Computed values

We ran PET-OMat-S (machine-learned potential) on AgAu2Co (C2/m) (+0.8% uniaxial deformation along [100]) and found that its volume per atom is 16 Å³/atom.
When β-Zr (Im-3m) is calculated with r2SCAN meta-GGA, the volume per atom is 23 Å³/atom. Experimentally, it has a volume of 23.72 Å³/atom (diffraction).
We ran PET-MAD-S 1.6 (machine-learned potential) on SnPbO3 (Amm2) (+1.5% (010) biaxial strain) and found that its volume per atom is 14 Å³/atom. Measurements on unstrained SnPbO3 (Fd-3m) find a volume of 15.39 Å³/atom (diffraction).
We ran PET-OMat-S (machine-learned potential) on FeNiSi2 (Pmn21) (-4.5% biaxial strain in the (001) plane) and found that its volume per atom is 11 Å³/atom.
When Cd4SeSTe2 (Pm) (+1.2% (001) biaxial strain) is calculated with r2SCAN meta-GGA, the volume per atom is 31 Å³/atom.
We ran PET-OMAD-S (machine-learned potential) on Be2RbBO3F2 (R32) (-3% uniaxial deformation along [0001]) and found that its volume per atom is 12 Å³/atom. Experiment gives unstrained Be2RbBO3F2 (R32) a volume of 12.53 Å³/atom (293 K, diffraction).
We ran r2SCAN+D3(BJ) on Sr2CuO2Br2 (I4/mmm) (+1.5% uniaxial strain along [001]) and found that its volume per atom is 20 Å³/atom. As measured, unstrained Sr2CuO2Br2 (I4/mmm) has a volume of 19.50 Å³/atom (diffraction).
We ran r2SCAN meta-GGA on IrRb2F6 (P-3m1) and found that its volume per atom is 16 Å³/atom. As measured, it has a volume of 16.45 Å³/atom (296 K, diffraction).
When YbMg2SbBi (P3m1) is calculated with SCAN, the volume per atom is 28 Å³/atom.
When 3C-SiC (-2% (001) biaxial strain) is calculated with PBE+D3, the volume per atom is 10 Å³/atom. In the lab, unstrained SiC (F-43m) shows a volume of 10.35 Å³/atom (diffraction).
When BaB6 (Pm-3m) (-1.5% (111) biaxial strain) is calculated with PET-OMat-S (machine-learned potential), the volume per atom is 11 Å³/atom. Measurements on unstrained BaB6 (Pm-3m) find a volume of 11.11 Å³/atom (diffraction).
We ran PET-OMat-S (machine-learned potential) on Nb3Ta3C2N4 (Pm) (-0.5% (010) biaxial strain) and found that its volume per atom is 12 Å³/atom.
When Sc2YN3 (P-3m1) (pressure: 3 GPa) is calculated with PET-OMAD-S (machine-learned potential), the volume per atom is 12 Å³/atom.
When NiPdFe2B4 (Pm) is calculated with DFT-LDA, the volume per atom is 8 Å³/atom.
We ran DFT (PBE) on Pd2CoTi3Ge3 (Amm2) (+1% uniaxial deformation along [100]) and found that its volume per atom is 15 Å³/atom.
We ran r2SCAN meta-GGA on Pt6MoNb (P-6m2) and found that its volume per atom is 15 Å³/atom.
We ran MACE-MPA-0 (machine-learned potential) on Cu2O (Pn-3m) and found that its volume per atom is 13 Å³/atom. When Cu2O (Pn-3m) is measured, the volume is 12.97 Å³/atom (diffraction).
When CaHfPd4P4 (C2/m) is calculated with DFT (PBE), the volume per atom is 17 Å³/atom.
When GaInPSb (Pm) is calculated with DFT (PBE), the volume per atom is 28 Å³/atom.
We ran DFT (PBE) on Ti2HfBa3O9 (Pmm2) (+0.8% uniaxial deformation along [010]) and found that its volume per atom is 14 Å³/atom.
We ran GFN1-xTB (tight binding) on NbMo2WSe8 (Pmm2) (+0.75% biaxial strain in the (010) plane) and found that its volume per atom is 19 Å³/atom.
We ran GFN1-xTB (tight binding) on bct Si (I4/mmm) and found that its volume per atom is 23 Å³/atom. In the lab, Si (Fd-3m) shows a volume of 20.02 Å³/atom (298 K, diffraction).
We ran SevenNet-l3i5 (machine-learned potential) on BiAuSe4 (P2/m) and found that its volume per atom is 28 Å³/atom.
We ran DFT (PBEsol) on CSi9 (Imm2) and found that its volume per atom is 18 Å³/atom.
We ran WC on Al5AsSb4 (R3m) and found that its volume per atom is 28 Å³/atom.
When TaP (I41md) is calculated with MACE-MPA-0 (machine-learned potential), the volume per atom is 16 Å³/atom.
When hexagonal Li3Sb (P63/mmc) is calculated with DFT (PBE), the volume per atom is 20 Å³/atom. Experimentally, it has a volume of 19.88 Å³/atom (diffraction).
We ran r2SCAN+SOC on Al5Ga2As5Sb2 (R3m) and found that its volume per atom is 25 Å³/atom.
We ran MACE-MPA-0 (machine-learned potential) on ZrSiSe (P4/nmm) and found that its volume per atom is 19 Å³/atom. When ZrSiSe (P4/nmm) is measured, the volume is 18.30 Å³/atom (diffraction).
We ran PET-MAD-S 1.6 (machine-learned potential) on Ga2AsSb (P3m1) and found that its volume per atom is 26 Å³/atom.
When ZnMg3O4 (Pmmm) (-3% uniaxial deformation along [100]) is calculated with DFT (PBEsol), the volume per atom is 9 Å³/atom.
We ran LAK on Ge2Si3 (R-3m) and found that its volume per atom is 22 Å³/atom.